crystal	space group	case	method	remark	result	lab value
Co3IrPd	P2/m	-	DFT (PBEsol)	-	mean interatomic distance between iridium and its 12 nearest neighbouring atoms 2.603 Å; mean interatomic distance between palladium and its 12 nearest neighbouring atoms 2.614 Å	-
orthorhombic PtSi	Pnma	(001) surface, 5.9 Å film	optB88-vdW	-	N(E) within ~0.2 eV of E_F 0.530 states/eV per atom	-
Pb3Zn	Pm-3m	-	DFT (r2SCAN)	doubtful: it includes the strain energy of another functional's geometry	mixing energy relative to Pb and Zn in the Fm-3m structure 163.2 meV/atom	-
Ga2TeSe	-	neutral Ga-on-Se antisite in a sheet, 36-atom cell, from the pure elements	PET-OMat-S (machine-learned potential)	-	E_f 2.27 eV	-
hexagonal La2O3	P-3m1	(11-20) facet, 7.8 Å film	DFT (PBE)	-	EA 1.25 eV	La2O3 (P-3m1): electron affinity 1.9 eV
AuHf2	I4/mmm	-	DFT (PBEsol)	-	average volume per atom 19.8 Å^3/atom	volume 20.19 Å³/atom (diffraction)
GaAl2SbAs2	I-4m2	(100) surface, 8.4 Å film	DFT (r2SCAN)	-	nearest-neighbor distance averaged over all atoms 2.478 Å; extent of the slab's atomic coordinates along the surface normal 6.826 Å; shortest nearest-neighbor distance 2.425 Å	-
Al3Ni	P-6m2	copper substitutional on nickel, 11.1% Cu	DFT (PBEsol)	-	N(E) within ~0.4 eV of E_F 0.429 states/eV per atom	-
MnNb2	-	thin film exposing the (0001) face, about 11 Å thick ({111} on the underlying cubic axes), with Ta for the outermost Nb	DFT (PBE)	-	work function φ 3.56 eV	-
GeO4Si	P2_12_12	(010) facet, 7.0 Å film	MS2	doubtful: it includes the strain energy of another functional's geometry	surface formation energy 1.54 J/m^2	-
C2NbTa	P-6m2	hafnium substitutional on niobium, 1 in 8	DFT (r2SCAN)	-	a-axis length 3.705 Å; lattice parameter c 4.439 Å; mean dopant–neighbour distance over the 5 closest atoms 2.207 Å; change in average atomic volume 0.634 %	-
Y3Ag2AuMg3	Amm2	-	AM05	doubtful: it includes the strain energy of another functional's geometry	formation energy -0.21 eV/atom	-